intermetallic WMnCrAl (F-43m)
functional: AM05+SOC
density of states within about 0.2 eV of the Fermi level: 0.833 states/eV per atom
largest spin moment on one atom: 1.222 μB
largest orbital moment on one atom, in size: 0.028 μB

intermetallic Zr$_{2}$PtPdAl$_{2}$ (P-6m2)
functional: PBEsol
density of states within about 0.2 eV of the Fermi level: 0.546 states/eV per atom
shear modulus (Hill average): 51.16 GPa
Young's modulus (Hill average): 137.6 GPa
elastic constant C11: 273.0 GPa
elastic constant C12: 120.2 GPa
elastic constant C13: 107.4 GPa

BaIrAs$_{2}$ (barium iridium arsenide) (R-3m)
functional: HSE06
density of states within about 0.2 eV of the Fermi level: 0.308 states/eV per atom
mean Fermi velocity: 5.819 10⁵ m/s

intermetallic LaHg$_{3}$Al (I4mm)
functional: HSEsol
density of states within about 0.2 eV of the Fermi level: 0.331 states/eV per atom

intermetallic LaYCu$_{2}$Ga$_{2}$ (P-3m1), fixed LaYCu$_{2}$Si$_{2}$ cell
functional: PBEsol
density of states within about 0.2 eV of the Fermi level: 0.921 states/eV per atom
Drude plasma energy (mean over directions): 4.313 eV
Drude plasma energy (in the basal plane): 4.494 eV
Drude plasma energy (along c): 3.926 eV
resistivity times mean free path, ρλ (mean over directions): 10.97 10⁻¹⁶ Ω m²
resistivity times mean free path, ρλ (in the basal plane): 10.46 10⁻¹⁶ Ω m²

tetragonal YMn2Ga2C (P4/mmm)
functional: vdW-DF-cx
density of states within about 0.2 eV of the Fermi level: 0.566 states/eV per atom
spin polarisation near the Fermi level: -19.89 %
largest spin moment on one atom: 0.926 μB

YGaO$_{2}$Te (P4mm)
functional: TM
density of states within about 0.2 eV of the Fermi level: 0.117 states/eV per atom

Ag (Fm-3m), -0.75% equibiaxial strain in (110)
functional: LDA
density of states within about 0.2 eV of the Fermi level: 0.254 states/eV per atom
mean Fermi velocity: 14.42 10⁵ m/s
Drude plasma energy (mean over directions): 9.390 eV
resistivity times mean free path, ρλ (mean over directions): 8.137 10⁻¹⁶ Ω m²
energy relative to the unstrained cell: 1.002 meV/atom
mean in-plane stress, positive in tension: -1.529 GPa
measured: unstrained Ag (Fm-3m): plasma energy 9.1 eV (Drude, interband term separate)

intermetallic MoFe$_{2}$Al (Fm-3m)
functional: r2SCAN+SOC
remark: not the ground state; doubtful
density of states within about 0.2 eV of the Fermi level: 1.030 states/eV per atom
largest spin moment on one atom: 2.132 μB
largest orbital moment on one atom, in size: 0.066 μB

intermetallic NbGa (Cmcm)
functional: HSE06
density of states within about 0.2 eV of the Fermi level: 0.186 states/eV per atom
mean Fermi velocity: 4.967 10⁵ m/s
shear modulus (Hill average): 74.59 GPa
Young's modulus (Hill average): 195.3 GPa
Poisson's ratio (Hill average): 0.309
longitudinal speed of sound in a polycrystal: 5.724 km/s

LaWO4 (Cmmm), on the lattice of ScWO4
functional: r2SCAN
density of states within about 0.2 eV of the Fermi level: 0.288 states/eV per atom

intermetallic VPd$_{2}$ (Immm), -2.4% strain along [001], no Poisson relaxation
functional: mBEEF
density of states within about 0.2 eV of the Fermi level: 0.797 states/eV per atom
mean Fermi velocity: 4.100 10⁵ m/s
energy relative to the unstrained cell: 8.928 meV/atom
uniaxial stress, positive in tension: -8.209 GPa

full-Heusler Co$_{2}$FeAl, -1% equibiaxial strain in (001)
functional: PBEsol+SOC
density of states within about 0.2 eV of the Fermi level: 0.314 states/eV per atom
largest spin moment on one atom: 2.692 μB
largest orbital moment on one atom, in size: 0.051 μB
measured: CoFe0.5Al0.5 (Pm-3m): ordered moment 2.68 μB (film, 10 nm, for Fe, 300 K, XMCD sum rules)

intermetallic PtNi$_{2}$Cu$_{3}$ (P-6m2)
functional: rSCAN
density of states within about 0.2 eV of the Fermi level: 0.689 states/eV per atom

intermetallic Hf$_{2}$MoRu (P4/mmm)
functional: vdW-DF-cx
density of states within about 0.2 eV of the Fermi level: 0.978 states/eV per atom
mean Fermi velocity: 4.605 10⁵ m/s

MgTi2Cr (P4/mmm)
functional: r2SCAN
density of states within about 0.2 eV of the Fermi level: 0.953 states/eV per atom
mean Fermi velocity: 1.887 10⁵ m/s

intermetallic PtCo$_{4}$Pd (P2/m)
functional: PBEsol+SOC
density of states within about 0.2 eV of the Fermi level: 0.904 states/eV per atom
largest spin moment on one atom: 1.791 μB
largest orbital moment on one atom, in size: 0.076 μB

intermetallic Ti$_{4}$AgAl$_{5}$ (P4/mmm), fixed Ni$_{4}$AgAl$_{5}$ cell
functional: r2SCAN+rVV10
density of states within about 0.2 eV of the Fermi level: 0.527 states/eV per atom

intermetallic VPd$_{7}$ (I4/mmm), uniaxially strained by -1% along [110]
functional: HISS
density of states within about 0.2 eV of the Fermi level: 0.385 states/eV per atom
energy relative to the unstrained cell: 1.003 meV/atom
uniaxial stress, positive in tension: -2.295 GPa

intermetallic Ag$_{5}$Mg (R32)
functional: r2SCAN+D3(BJ)
density of states within about 0.2 eV of the Fermi level: 0.268 states/eV per atom

intermetallic WPd$_{3}$ (P6$_{3}$/mmc), fixed WRh$_{3}$ cell
functional: LDA
density of states within about 0.2 eV of the Fermi level: 0.814 states/eV per atom

intermetallic PdCuIn$_{4}$ (P4/mmm)
functional: PBEsol
remark: doubtful
density of states within about 0.2 eV of the Fermi level: 0.328 states/eV per atom

ThSi2-type YSi$_{2}$
functional: HISS
density of states within about 0.2 eV of the Fermi level: 0.274 states/eV per atom

Sr2Cr3As2O2 (I-4m2), at 12 GPa
functional: HISS
density of states within about 0.2 eV of the Fermi level: 0.168 states/eV per atom
spin polarisation near the Fermi level: 0.80 %
largest spin moment on one atom: 3.728 μB
measured: Sr2Cr3As2O2 (I4/mmm) at ambient pressure: ordered moment 2.19 μB (for Cr, 4 K, neutron powder diffraction)

TaHfS3Se (P3m1)
functional: MS2
density of states within about 0.2 eV of the Fermi level: 0.403 states/eV per atom

Cs4Hg2PAs (P-6m2)
functional: r2SCAN+SOC
density of states within about 0.2 eV of the Fermi level: 0.658 states/eV per atom

Hf$_{2}$GaAs$_{3}$ (hafnium gallium arsenide) (P-4m2)
functional: PBEsol
density of states within about 0.2 eV of the Fermi level: 0.324 states/eV per atom
shear modulus (Hill average): 71.90 GPa
Young's modulus (Hill average): 180.4 GPa
elastic constant C11: 221.3 GPa
elastic constant C12: 69.60 GPa
elastic constant C13: 72.11 GPa

ordered VW$_{0.5}$Mo$_{0.5}$ (Fm-3m), external pressure of 1.5 GPa
functional: r2SCAN
density of states within about 0.2 eV of the Fermi level: 0.760 states/eV per atom
mean Fermi velocity: 5.982 10⁵ m/s

intermetallic AuSn$_{2}$In (I-4m2)
functional: LAK
density of states within about 0.2 eV of the Fermi level: 0.376 states/eV per atom
mean Fermi velocity: 10.77 10⁵ m/s

intermetallic CdZrZnSn (Pmmm)
functional: PBEsol
density of states within about 0.2 eV of the Fermi level: 0.349 states/eV per atom
mean Fermi velocity: 6.704 10⁵ m/s
shear modulus (Hill average): 51.46 GPa
Young's modulus (Hill average): 131.4 GPa
Drude plasma energy (mean over directions): 5.300 eV
resistivity times mean free path, ρλ (mean over directions): 15.28 10⁻¹⁶ Ω m²

Ta$_{3}$Si (tantalum silicide) (Pm-3m)
functional: MS-B86bl
density of states within about 0.2 eV of the Fermi level: 0.959 states/eV per atom
mean Fermi velocity: 3.149 10⁵ m/s

Sn$_{2}$Ge$_{4}$SiC (Fmm2), uniaxially strained by +1.6% along [001]
functional: vdW-DF2
density of states within about 0.2 eV of the Fermi level: 0.114 states/eV per atom
energy relative to the unstrained cell: 1.232 meV/atom
uniaxial stress, positive in tension: 1.074 GPa